Computed values

crystal & symmetry & functional & result & lab value \\
\hline
LiBa2B5O10 & P2_1/m & DFT-r2SCAN & mean Bader basin volume V_Bader of Li 2.8 Å3; mean Bader basin volume V_Bader of Ba 24.6 Å3; mean Bader basin volume V_Bader of B 1.4 Å3; mean Bader basin volume V_Bader of O 15.0 Å3 & - \\
Ta2CrAl3 & R-3m & DFT-r2SCAN & magnitude of the Cr spin magnetic moment with spin-orbit coupling 2.58 Bohr magnetons & - \\
La2CuAu & Amm2 & DFT-r2SCAN & elastic constant C11 87.3 GPa; elastic constant C12 47.6 GPa; elastic constant C13 52.8 GPa; elastic constant C22 77.0 GPa; elastic constant C23 51.2 GPa; elastic constant C33 77.9 GPa & - \\
Na3Np3PuS8 & R-3m & DFT-r2SCAN & electric field gradient Vzz at Na -0.10 ×10²¹ V/m²; η of the EFG at Na 0.12; Na quadrupolar coupling constant CQ (absolute value) 0.249 MHz; maximum sodium nuclear quadrupole resonance (NQR) frequency 0.125 MHz & - \\
Zr4Au3In & P4/mmm & DFT-r2SCAN & bulk resistivity times mean free path along the axis where the product is largest 14.9 ×10⁻¹⁶ Ω m² & - \\
CmBN2 & R-3c & r2SCAN shifted to the HSE06 gap & static refractive index n(0) 2.50; high-frequency relative permittivity 6.26; n at 589 nm 2.62; zero-frequency electronic birefringence Δn(0) 0.071; optical birefringence at 589 nm 0.075; Abbe number 16 & - \\
Tl3At2Br & Immm & DFT-r2SCAN & r2SCAN band gap without spin-orbit coupling 1.96 eV & - \\
Ba4AuI2Br & P2/m & DFT-HSE06 & largest unsigned sphere-projected magnetic moment among gold sites 0.13 Bohr magnetons & - \\
TiTeSe4 & P2/m & r2SCAN + spin-orbit coupling & energy separation of the spin-split valence bands 0.00 meV; linear spin-splitting coefficient for holes 0.00 eV Å; spin-splitting energy ΔE (CB) 0.00 meV; SOC-induced spin-splitting parameter α (conduction band) 0.00 eV Å & - \\
CsAlSi3O8 & P-1 & DFT-r2SCAN & heat of formation -3.05 eV per atom & - \\
silver hexacyanocobaltate & P-31m & DFT-r2SCAN & dE_g/dP -234 meV/GPa; calculated band gap volume deformation potential 1.87 eV; calculated aV (lowest direct gap) 1.23 eV; hydrostatic bulk modulus 8.0 GPa & bulk modulus = 6.5 GPa (295 K, high-pressure neutron powder diffraction) \\
CrNiAl12 & Amm2 & DFT-r2SCAN & bulk modulus 104 GPa & - \\
LaCoRuO6 & P312 & r2SCAN+U & Co quadrupolar coupling constant CQ (absolute value) 1.03 MHz; maximum cobalt nuclear quadrupole resonance (NQR) frequency 0.221 MHz; electric field gradient Vzz at Ru -1.34 ×10²¹ V/m²; η of the EFG at Ru 0.00; Ru quadrupolar coupling constant CQ (absolute value) 14.9 MHz; maximum ruthenium nuclear quadrupole resonance (NQR) frequency 4.46 MHz & - \\
LaAuO2 & Immm & r2SCAN shifted to the HSE06 gap & refractive index na at 589 nm 2.32; refractive index nb at 589 nm 2.71; n (E ∥ c, λ = 589 nm) 2.37 & - \\
Ba3InSn8 & P3m1 & DFT-r2SCAN & reflectance at 450 nm 68 %; reflectance at 550 nm 67 %; reflectance at 633 nm 68 %; reflectance at 650 nm 69 % & - \\
Ti2RhIr & Fm-3m & DFT-r2SCAN & volume 14.9 A^3/atom & - \\
TiFe6Sn6 & P6/mmm & DFT-r2SCAN & real part of the relative permittivity at 633 nm 1.9; imaginary part of the dielectric function at 633 nm 31 & - \\
Ba2LaWO6 & P2_1/c & r2SCAN+U & magnitude of the W spin magnetic moment with spin-orbit coupling 0.41 Bohr magnetons; total spin moment M_spin with spin–orbit coupling (SOC) 0.96 μB per formula unit & - \\
Ca2AsP & P-6m2 & r2SCAN+rVV10 shifted to the HSE06 gap & refractive index for 589 nm light polarised normal to the c axis 2.89; n (E ∥ c, λ = 589 nm) 4.85 & - \\
MgNiRuSi & F-43m & DFT-r2SCAN & mean Bader basin volume V_Bader of Mg 4.5 Å3; mean Bader basin volume V_Bader of Ni 13.4 Å3; mean Bader basin volume V_Bader of Ru 19.0 Å3; mean Bader basin volume V_Bader of Si 12.8 Å3 & - \\
strontium zinc tungstate & I4/m & DFT-r2SCAN & crystal density 6.93 g cm⁻³ & - \\
YMgAgZn & F-43m & DFT-r2SCAN & 4d-projected electron count per Y site in the occupied bands 2.9; DOS-weighted average of E − EF over occupied Y 4d states -1.70 eV; 4d-projected electron count per Ag site in the occupied bands 9.8; DOS-weighted average of E − EF over occupied Ag 4d states -5.11 eV; 3d-projected electron count per Zn site in the occupied bands 10; DOS-weighted average of E − EF over occupied Zn 3d states -7.22 eV & - \\
ZrNi2Ga3 & P6/mmm & DFT-r2SCAN & PDOS(EF) of zirconium 4d orbitals per eV per atom of Zr 0.67; PDOS(EF) of nickel 3d orbitals per eV per atom of Ni 0.42; PDOS(EF) of gallium 4s orbitals per eV per atom of Ga 0.014; PDOS(EF) of gallium 4p orbitals per eV per atom of Ga 0.18 & - \\
Hf4Zr3In & Immm & DFT-r2SCAN & 5p-projected electron count per In site in the occupied bands 2.6; DOS-weighted average of E − EF over occupied In 5p states -2.33 eV & - \\
SrSnWO6 & P-31c & DFT-HSE06 & calculated VBM–CBM gap 4.09 eV & - \\
MgRuCl6 & P-31m & r2SCAN+rVV10 & energy above the hull (EAH) 48 meV/atom; cohesive energy 3.33 eV per atom; crystal density 2.89 g cm⁻³ & - \\
Mo2OCl8 & C2/m & r2SCAN+U+rVV10 shifted to the HSE06 gap & refractive index at 589 nm at 29° to the c axis 1.40; RI at 589 nm (vibration direction 20° from a) 2.53; refractive index nb at 589 nm 3.28 & - \\
YSc2Zr2 & P4/mbm & DFT-r2SCAN & interband ε2 at 3 eV 14; interband ε2 at 5 eV 5.6 & - \\
MgNiRuGa & Pmmm & DFT-r2SCAN & mean Bader basin volume V_Bader of Mg 4.8 Å3; mean Bader basin volume V_Bader of Ni 15.3 Å3; mean Bader basin volume V_Bader of Ru 19.9 Å3; mean Bader basin volume V_Bader of Ga 13.3 Å3 & - \\
Sc4SnGeN & Cmcm & DFT-r2SCAN & volume 19.4 A^3/atom & - \\
BaSrAgGe3 & Fmmm & DFT-r2SCAN & dNN(Ge–Ge) 2.45 Å; closest Ag–Ge contact distance 2.56 Å; closest Sr–Ge contact distance 3.40 Å; closest Ba–Ag contact distance 3.50 Å & - \\
C8H18N2O4 & P-1 & r2SCAN+rVV10 & elastic constant C24 1.0 GPa; elastic constant C25 1.0 GPa; elastic constant C26 0.6 GPa; elastic constant C34 -2.6 GPa; elastic constant C35 0.6 GPa; elastic constant C36 1.0 GPa & - \\